Calculated properties

Calculations on MoW2O9 [#164] (biaxial ε_∥ = +2%, (0001) plane) with HSE06@PBE yield a calculated smallest direct gap of 2.075 eV.
Experiment gives Cu2O (Pn-3m) a band gap of 2.2 eV (cuprite). Calculations on cuprite red copper oxide with GW (G₀W₀@PBE) yield a calculated smallest direct gap of 1.211 eV.
In the lab, MgSiN2 (Pna21) shows a smallest direct gap of 6.35 eV (film, optical transmittance). Calculations on orthorhombic magnesium silicon nitride [#33] with PBE0@PBE yield a calculated smallest direct gap of 6.472 eV.
Calculations on ScBN2 [#156] with PBE0 yield a calculated smallest direct gap of 4.046 eV.
Measurements on unstrained AlH3 (R-3c) find an optical gap of 3.72 eV (powder, UV-vis diffuse reflectance absorption edge). With mBJ, we obtain for γ-aluminum trihydride ([100] axis strained by +2%, remaining dimensions unchanged) a calculated smallest direct gap of 5.231 eV.
Calculations on a 2D slab of W2Se3Te (under an in-plane biaxial strain of +3.2%) with HSE06 yield a calculated smallest direct gap of 1.555 eV.
Calculations on AlNaAsI [#69] (+1% biaxial strain parallel to (010), zero out-of-plane strain) with HSE06@PBE yield a calculated smallest direct gap of 2.010 eV.
Calculations on Li2TaNbO6 [C2/c] with PW91 yield a calculated smallest direct gap of 3.876 eV.
Calculations on SnHfSr2O6 [#225] (at 3 GPa) with HSE06@PBE yield a calculated smallest direct gap of 5.996 eV.
Measurements on In2Ge2O7 (C2/m) find a band gap of 4.43 eV. With PBE, we obtain for thortveitite-type indium digermanate a calculated smallest direct gap of 1.841 eV.
With PBE, we obtain for FeAsCl [#31] a calculated smallest direct gap of 0.492 eV.
With GW (G₀W₀@PBE), we obtain for AlIn2P2As [#156] (biaxial ε_∥ = -1.5%, (0001) plane) a calculated smallest direct gap of 1.446 eV.
Experimentally, unstrained TiO2 (anatase, I41/amd) has a smallest direct gap of 3.5 eV. Calculations on TiO2 (titanium(IV) oxide) [#152] (ε_[11-20] = -0.5%, uniaxial) with mBJ yield a calculated smallest direct gap of 4.408 eV.
As measured, AlGa2N3 (alloy, P63mc) has a band gap of 4.09 eV (film, photoluminescence peak). With PBE, we obtain for AlGa2N3 [#8] (biaxial ε_∥ = +0.75%, (001) plane) a calculated smallest direct gap of 2.357 eV.
With PBE, we obtain for Al4YN5 [#166] a calculated smallest direct gap of 1.280 eV.
With revPBE+D3(BJ), we obtain for Sb2AsPO10 [C2] (-2.25% uniaxial strain along [001], other dimensions held) a calculated smallest direct gap of 2.230 eV.